1. ordered ZnSe0.5Te0.5 in #115, P_Te, 1 out of 8: GGA-PBE calculated width of the largest electronic gap close to E_F 1.142 eV, calculated gap between the highest occupied and lowest unoccupied levels 0.000 eV; vs lab value: undoped ZnSe0.5Te0.5 (alloy, F-43m): band gap 2.12 eV
2. diamond cubic Si in #227: SevenNet-0 (machine-learned potential) V/N 20.4 Å³/atom; vs lab value: volume 20.02 Å³/atom (298 K, diffraction)
3. Cd3Hg3S2Se4 in #156, Sb_Se (site 2 of 4), 8.33% Sb-doped: GGA-PBEsol (remark: doubtful: the moment doesn't fit the electron count, so bands are partly filled on this k-mesh) calculated gap between the highest occupied and lowest unoccupied levels 0.000 eV
4. rock-salt TiN(001) surface, thickness t = 10.6 Å: GGA-PBE surface energy per unit area 1.27 J/m²
5. Hf2NbZr3C3N3 in #157: GGA-PBE K_0 239 GPa
6. In3PAsSb(11-20) surface in #156, thickness t = 6.5 Å: GGA-PBE EA 4.37 eV
7. SnSi2(010) surface in #44, H-capped slab of thickness 6.1 Å: HSE06@PBE EA 3.43 eV
8. Sr2Co2O5 in P4/mmm: GGA-PBE a 5.539 Å, lattice parameter c 3.686 Å
9. HfZrTiN3(010) surface in #44, thickness t = 6.7 Å: GGA-PBEsol workfunction 2.47 eV
10. Sr3P4(010) surface in #43, thickness t = 4.3 Å: PBE0@PBE EA 1.23 eV
11. rhombohedral LaGaO3: GGA-PBE D_calc 6.996 g/cc, nearest-neighbor distance averaged over all atoms 2.087 Å, a 5.599 Å, lattice parameter c 13.46 Å, mean nearest-neighbour (NN) distance of gallium for a coordination number of 6 2.005 Å; vs lab value: a = 5.543, c = 13.433 Å (diffraction); LaGaO3 (perovskite, Pnma): density 7.208 g/cm³ (from unit-cell volume)
12. Ga3AsPN in #4: GGA-PBEsol enthalpy of formation -0.34 eV atom⁻¹
13. ordered CoGe0.5Si0.5 in #4, V_Ge^0 (next to 7 Co, 3 Ge and 3 Si), supercell size: 32 atoms, reference: pure elements: GGA-PBEsol formation energy E_f 2.01 eV
14. cubic BaF2(111) surface in #225, thickness t = 14.4 Å: GGA-PBEsol EA 1.13 eV
15. TaW3S7Se in #156: PBE+D3(BJ) density of states N(E) averaged over approximately E_F ± 0.4 eV 0.190 states/eV per atom
16. TaMoC2(11-20) surface in #187, thickness t = 8.9 Å: PET-MAD-S 1.6 (machine-learned potential) surface energy per unit area 3.25 J/m²